DFT results

formula  symmetry  case  method  remark  result  experiment
cubic Ru₂TaTi  Fm3̄m, No. 225  -  DFT (r2SCAN)  -  atomic volume 15 Å³ per atom  -
orthorhombic CrWSn₂S₈  Pmm2, No. 25  -  DFT (PBEsol)  doubtful: the cells may differ in a second way, such as a distortion that only some of them made, so their differences needn't come from the stated change  atomic volume 19 Å³ per atom  -
cubic zinc(II) oxide  F4̄3m, No. 216  -  PBEsol+U  -  atomic volume 11 Å³ per atom  ZnO (P63mc): volume 11.90 Å³/atom (293 K, diffraction)
orthorhombic Ni₉Pt₂Fe  Cmmm, No. 65  +1.5% biaxial strain parallel to (001)  SevenNet-0 (machine-learned potential)  -  atomic volume 12 Å³ per atom  -
orthorhombic germanium monotelluride  -  -  rev-vdW-DF2  -  atomic volume 27 Å³ per atom  GeTe (Fm-3m): volume 26.81 Å³/atom (diffraction)
orthorhombic ScB₂N₃  Fmm2, No. 42  -  rev-vdW-DF2  -  density 3.050 g/cm^3; average nearest-neighbor distance 1.550 Å; lattice constant a 5.724 Å; lattice parameter b 8.507 Å; unit-cell parameter c 4.857 Å; Sc-site bond length averaged over the 3 nearest neighbours 2.058 Å  -
tetragonal NbCd₂ScO₆  P4/mmm, No. 123  at the lattice parameters of ScCd₂VO₆  DFT (PBEsol)  doubtful  density of states N(E) averaged over approximately E_F ± 0.2 eV 0.022 states/eV per atom  -
monoclinic Zn₂Cd₃S₃Se₂  Cm, No. 8  shear strain of +1.12% between the [001] and [010] directions  DFT (PBEsol)  -  electron effective mass 0.10 m_0  -
monoclinic CuC₅N₃H₄S  P2₁, No. 4  under an applied pressure of 6 GPa  CHGNet 0.3.0+D3(BJ) (machine-learned potential)  -  atomic volume 9 Å³ per atom  CuC5N3H4S (P21) at ambient pressure: volume 12.08 Å³/atom (293 K, diffraction)
cubic NaKO  F4̄3m, No. 216  -  WC  without LO-TO splitting  highest-frequency Γ mode without LO–TO splitting 258 cm⁻¹  -
α-zirconium  P6₃/mmc, No. 194  +3% biaxial strain parallel to (101̄0)  DFT (r2SCAN)  -  density of states N(E) averaged over approximately E_F ± 0.2 eV 0.956 states/eV per atom; average Fermi velocity 3.441 10⁵ m/s; ΔE vs. the undeformed cell 22.89 meV per atom; average of the two in-plane principal stresses (tension taken as positive) 4.885 GPa  -
orthorhombic HgVLu  Fmm2, No. 42  -  DFT (PBEsol)  -  d_max from Lu to its first coordination shell 3.516 Å  -